DFT results

HfZr2S6 (P-31m), on the lattice of HfTi2S6 by evGW0@r2SCAN -> calculated minimum direct energy gap 2.151 eV
Ca8Bi3SbO2 (Amm2) by MACE-MPA-0 (machine-learned potential) -> minimum optical phonon frequency ω_min at the Γ point (imaginary modes negative) 59.37 cm-1
tetragonal SnPt2Zr (No. 131) by r²SCAN -> volume 19 Å3/atom
cubic CoRhMnSi (No. 216), -1% equibiaxial strain in (001) by PBEsol -> volume 12 Å3/atom
triclinic C12H12N2Te2 (No. 2), P = 3 GPa by HSE06+D3 -> CBM effective mass 0.82 m0
Sc2VPO8 (I-4m2), at 3 GPa by HSE06+BSE -> lowest direct exciton binding energy 0.853 eV, lowest dipole-allowed exciton energy 3.985 eV, index of refraction at 589 nm (excitons included) 2.134
orthorhombic UO2Br (No. 63) by MACE-MPA-0+D3(BJ) (machine-learned potential) -> volume 21 Å3/atom [measured: volume 20.63 Å³/atom (diffraction)]
SrTl2Se2O8 (R-3m) by HISS+SOC -> incompressibility 23 GPa
Sn2SeTe (Pmn21), +1.6% uniaxial strain along [100] by r2SCAN+rVV10 -> CBM effective mass 0.22 m0
Pb2CdNSb (P4/mmm) by HSE06 -> calculated bandgap 0.0 eV
trigonal Re3TiS4Se4 (No. 156) by HSE06+D3(BJ) -> density of states N(E) averaged over approximately EF ± 0.4 eV 0.559 states/eV per atom
monoclinic Ti2PtPd (No. 6) by vdW-DF-cx -> density of states N(E) averaged over approximately EF ± 0.2 eV 1.000 states/eV per atom, average vF 3.154 10⁵ m/s
rhombohedral WTiCSi (No. 160), -2.4% equibiaxial strain in (0001) by r²SCAN -> density of states N(E) averaged over approximately EF ± 0.2 eV 0.771 states/eV per atom, average vF 3.955 10⁵ m/s, total energy per atom referenced to zero strain 9.496 meV atom⁻¹, ⟨σ∥⟩ (tension positive) -4.592 GPa
CsKZn2Bi2 (P-3m1) by HSE06 -> volume 37 Å3/atom
MnZn (P4/mmm) by vdW-DF-cx -> density of states N(E) averaged over approximately EF ± 0.2 eV 0.739 states/eV per atom, average vF 3.936 10⁵ m/s, spin polarisation in the vicinity of the Fermi level -43.98 %, maximum site-projected spin moment 2.804 μB [measured: Mn0.50Zn0.50 (alloy, β1, CsCl type, Pm-3m): ordered moment 3.4 μB (for Mn, canted, total Mn moment, neutron diffraction)]
rhombohedral zinc indium selenide (No. 160), +1% equibiaxial strain in (0001) by LDA -> calculated bandgap 0.0 eV [measured: unstrained ZnIn2Se4 (phase not stated): band gap 1.82 eV (single crystal, photoelectric measurements)]
rhombohedral Cd6BeS7 (No. 160) by HSE06 -> calculated bandgap 2.3 eV
tetragonal InAg2CuBa (No. 107), ε_[001] = +3%, uniaxial by PET-OMat-S (machine-learned potential) -> total energy per atom referenced to zero strain 1.019 meV atom⁻¹, uniaxial normal stress (compression negative) 0.429 GPa
orthorhombic MnCuCs2I5Cl (No. 42), parallel magnetic moments by PBEsol -> volume 36 Å3/atom
hexagonal Al2Ni4TiSc (No. 187) by r²SCAN -> enthalpy of formation -0.6 eV per atom
trigonal Al4In2P3Sb3 (No. 156), -1% equibiaxial strain in (0001) by HSE06 -> calculated bandgap 0.3 eV
dimorphite (tetraarsenic trisulfide), P = 1.5 GPa by N12 -> CBM effective mass 0.92 m0
monoclinic Pt2Co3Si5 (No. 12) by MACE-MPA-0 (machine-learned potential) (remark: without LO-TO splitting) -> highest Γ-point phonon frequency 382 cm-1
tetragonal AgAu5Sb (No. 123), -4.5% equibiaxial strain in (100) by r²SCAN -> volume 19 Å3/atom